Simulation summary

At the hybrid DFT (HSE06) level, monoclinic wolframite-type CuWO4 (P2/c, no. 13) (remark: not the ground state) shows a magnetic moment per atom of 0.17 μB per atom. According to PET-OMat-S (machine-learned potential), LaCo2As2 (I4/mmm) has a volume per atom of 17.4 Å^3/atom. Experimentally, it has a volume of 17.21 Å³/atom (298 K, diffraction). According to DFT (PBEsol), Ni substituting for Ga in SrGaSi (P-6m2) (1 in 8) has a density of states within about 0.4 eV of the Fermi energy of 0.384 states/eV per atom. According to DFT (r2SCAN), Ge2BiSbSe5 (Cm, no. 8) has a calculated bandgap energy of 0.44 eV. At the DFT (PBEsol) level, ordered Si0.5Sn0.5 (P2/m, no. 10) shows a density of states within about 0.4 eV of the Fermi energy of 0.160 states/eV per atom. According to DFT (LDA), the Ta_Sn^0 defect (site 2 of 2) in ordered TaSnS3.5Se0.5 (P3m1, no. 156) (48-atom supercell) has a density of states within about 0.4 eV of the Fermi energy of 0.360 states/eV per atom. According to DFT (r2SCAN), the O_N defect in AlBNP (Pmc2_1, no. 26) (1 out of 8) has a calculated largest gap near EF of 1.159 eV and a calculated energy separation between the highest filled and lowest empty states of 0.000 eV. At the HISS+SOC level, m-LaNbO4 shows a calculated largest gap near EF of 6.097 eV and a calculated energy separation between the highest filled and lowest empty states of 6.097 eV. Experiment gives it a band gap of 4.35 eV (monoclinic fergusonite, powder, UV-vis diffuse reflectance). At the DFT (r2SCAN) level, TaW3N4 (P-6m2, no. 187) shows a density of states within about 0.2 eV of the Fermi energy of 0.415 states/eV per atom. At the DD-RSH-CAM level, the Ag_Mg defect in ordered Mg0.5Zn0.5Se (I-42d, no. 122) (1 out of 8) shows a calculated largest gap near EF of 2.293 eV, a calculated energy separation between the highest filled and lowest empty states of 0.000 eV, a total spin moment ms of the cell of 1 μ_B and a largest local magnetic moment (spin contribution) of 0.148 μ_B. According to r²SCAN+SOC, the B_C defect (site 3 of 3) in Ta3Mo5C4N4 (Cm, no. 8) (1 out of 8) has a density of states within about 0.4 eV of the Fermi energy of 0.313 states/eV per atom. According to DFT (PBEsol), a (100) film of SrAg2GaS4 (about 10 Å thick (on the ordered crystal's own axes), with Te for the outermost S) has a density of states within about 0.2 eV of the Fermi energy of 0.521 states/eV per atom.